DFT results

We ran hybrid DFT (HSE06) on Ba1 Ge1 Li2 Se4 [I4̄2m, No. 121] and found that its calculated E_g is 2.3 eV. Experimentally, it has a band gap of 2.4 eV (powder). When F6 Mo1 Ni1 Rb1 [F4̄3m, No. 216] is calculated with r²SCANh, the calculated E_g is 3.0 eV. When Co1 O2 [I4̄2d, No. 122] is calculated with r²SCAN+U, the calculated E_g is 1.6 eV. We ran hybrid DFT (HSE06) on LiErMg3O5 [Imm2] (remark: 4f levels left out) and found that its calculated E_g is 5.9 eV. When Ag1 Br4 Rb1 [P2₁/c, No. 14] is calculated with hybrid DFT (HSE06), the calculated E_g is 1.6 eV. When Ba2BiNpO6 [C2/m] is calculated with hybrid DFT (HSE06), the calculated E_g is 2.9 eV. We ran hybrid DFT (HSE06) on Be2 Ga1 P1 Te2 [P3m1, No. 156] and found that its calculated E_g is 2.0 eV. When Pd4 Pt8 Te5 [I4/mmm, No. 139] is calculated with DFT (r2SCAN), the calculated E_g is 0.0 eV.